FeH [Fm-3m] by DFT-r2SCAN => maximum magnetic moment on an individual atom 2.48 μB, magnetization 2.18 T, absolute value of the spin polarization at E_F 59 %, energetic preference for ferromagnetism over the lowest-lying alternative ordering 73 meV per magnetic atom; vs expt.: FeH (P63/mmc): ordered moment 2.2 μB (powder, for Fe); FeH (ε' (double hcp), P63/mmc): saturation moment per atom 1.1 μB (0 K, approximate, x about 1)
Ti5Cu8Ga3 [Pmmm] by DFT-r2SCAN (remark: the magnetic order is undecided) => maximum magnetic moment on an individual atom 0.91 μB, magnetization 0.11 T, absolute value of the spin polarization at E_F 23 %, energetic preference for ferromagnetism over the lowest-lying alternative ordering 2 meV per magnetic atom
LiMn2Pd3 [Pmma] by DFT-r2SCAN => maximum magnetic moment on an individual atom 4.13 μB, magnetization 0.00 T, absolute value of the spin polarization at E_F 0.00 %, energetic preference for ferromagnetism over the lowest-lying alternative ordering -85 meV per magnetic atom
Cu3AgPO2 [P1] by r2SCAN+rVV10 (remark: the magnetic order is undecided) => maximum magnetic moment on an individual atom 0.72 μB, magnetization 0.03 T, absolute value of the spin polarization at E_F 0.00 %, energetic preference for ferromagnetism over the lowest-lying alternative ordering 0.0 meV per magnetic atom
TiMnSi [Pnma] by DFT-r2SCAN => maximum magnetic moment on an individual atom 2.90 μB, magnetization 0.00 T, absolute value of the spin polarization at E_F 0.00 %, energetic preference for ferromagnetism over the lowest-lying alternative ordering -81 meV per magnetic atom
BaSnRuO5 [R3m] by DFT-r2SCAN => maximum magnetic moment on an individual atom 1.48 μB, magnetization 0.00 T, absolute value of the spin polarization at E_F 0.00 %, energetic preference for ferromagnetism over the lowest-lying alternative ordering -5 meV per magnetic atom
BiSc3F6 [Cmcm] by r2SCAN+rVV10 (remark: the magnetic order is undecided) => maximum magnetic moment on an individual atom 0.19 μB, magnetization 0.00 T, absolute value of the spin polarization at E_F 0.00 %, energetic preference for ferromagnetism over the lowest-lying alternative ordering -0.3 meV per magnetic atom
Pd2InF7 [P-1] by DFT-r2SCAN => maximum magnetic moment on an individual atom 1.40 μB, magnetization 0.00 T, energetic preference for ferromagnetism over the lowest-lying alternative ordering -46 meV per magnetic atom
Mg2ZrCrC2N2 [P6_3/mmc] by DFT-r2SCAN => maximum magnetic moment on an individual atom 1.29 μB, magnetization 0.00 T, absolute value of the spin polarization at E_F 0.00 %, energetic preference for ferromagnetism over the lowest-lying alternative ordering -140 meV per magnetic atom
BiNi2AlO6 [Pbcm] by r2SCAN+U+rVV10 => maximum magnetic moment on an individual atom 1.23 μB, magnetization 0.00 T, absolute value of the spin polarization at E_F 0.00 %, energetic preference for ferromagnetism over the lowest-lying alternative ordering -13 meV per magnetic atom
NbNi2Pd9 [P-3m1] by DFT-r2SCAN => maximum magnetic moment on an individual atom 1.25 μB, magnetization 0.00 T, absolute value of the spin polarization at E_F 0.00 %, energetic preference for ferromagnetism over the lowest-lying alternative ordering -7 meV per magnetic atom
Th2CoC2 [I4/mmm] by DFT-r2SCAN => maximum magnetic moment on an individual atom 1.46 μB, magnetization 0.00 T, absolute value of the spin polarization at E_F 0.00 %, energetic preference for ferromagnetism over the lowest-lying alternative ordering -27 meV per magnetic atom
ScVAsSe2 [P2/m] by r2SCAN+rVV10 (remark: the magnetic order is undecided) => maximum magnetic moment on an individual atom 2.38 μB, magnetization 0.04 T, absolute value of the spin polarization at E_F 6 %, energetic preference for ferromagnetism over the lowest-lying alternative ordering -93 meV per magnetic atom
MnRuO3(SO4) [P-1] by r2SCAN+U+rVV10 (remark: the magnetic order is undecided) => maximum magnetic moment on an individual atom 2.78 μB, magnetization 0.22 T, absolute value of the spin polarization at E_F 100 %
SrTiO2 [P4/mmm] by r2SCAN+U (remark: the magnetic order is undecided) => maximum magnetic moment on an individual atom 0.39 μB, magnetization 0.02 T, absolute value of the spin polarization at E_F 79 %, energetic preference for ferromagnetism over the lowest-lying alternative ordering -2 meV per magnetic atom
Li4Pb3Ni3Nb2O16 [Cm] by r2SCAN+U (remark: the magnetic order is undecided) => maximum magnetic moment on an individual atom 1.67 μB, magnetization 0.07 T, energetic preference for ferromagnetism over the lowest-lying alternative ordering -1 meV per magnetic atom
Co2Ni4B [C2/m] by DFT-r2SCAN (remark: the magnetic order is undecided) => maximum magnetic moment on an individual atom 1.99 μB, magnetization 0.77 T, absolute value of the spin polarization at E_F 47 %, energetic preference for ferromagnetism over the lowest-lying alternative ordering 0.0 meV per magnetic atom
FeReO4 [P21212] by r2SCAN+U => maximum magnetic moment on an individual atom 3.86 μB, magnetization 0.00 T, absolute value of the spin polarization at E_F 0.00 %, energetic preference for ferromagnetism over the lowest-lying alternative ordering -56.9 meV per magnetic atom
MoMn2C [Pnma] by DFT-r2SCAN => maximum magnetic moment on an individual atom 2.27 μB, magnetization 0.00 T, absolute value of the spin polarization at E_F 0.00 %, energetic preference for ferromagnetism over the lowest-lying alternative ordering -84 meV per magnetic atom
Ca5La2O6 [R-3m] by r2SCAN0 (remark: the magnetic order is undecided) => maximum magnetic moment on an individual atom 0.25 μB, magnetization 0.11 T, energetic preference for ferromagnetism over the lowest-lying alternative ordering 0.0 meV per magnetic atom
Sm4EuNi3C [Cmcm] by DFT-r2SCAN (remark: 4f moments left out; the magnetic order is undecided) => maximum magnetic moment on an individual atom 7.13 μB, magnetization 0.44 T, absolute value of the spin polarization at E_F 15 %, energetic preference for ferromagnetism over the lowest-lying alternative ordering 0.0 meV per magnetic atom
SrFe2ScAsO3 [I4mm] by r2SCANh => maximum magnetic moment on an individual atom 3.24 μB, magnetization 0.00 T, energetic preference for ferromagnetism over the lowest-lying alternative ordering -55 meV per magnetic atom
Au2VSb [Pmma] by r2SCAN+rVV10 (remark: the magnetic order is undecided) => maximum magnetic moment on an individual atom 2.45 μB, magnetization 0.05 T, absolute value of the spin polarization at E_F 14 %, energetic preference for ferromagnetism over the lowest-lying alternative ordering -159 meV per magnetic atom
MnCuGa [Imma] by DFT-r2SCAN => maximum magnetic moment on an individual atom 4.01 μB, magnetization 0.00 T, absolute value of the spin polarization at E_F 0.00 %, energetic preference for ferromagnetism over the lowest-lying alternative ordering -103 meV per magnetic atom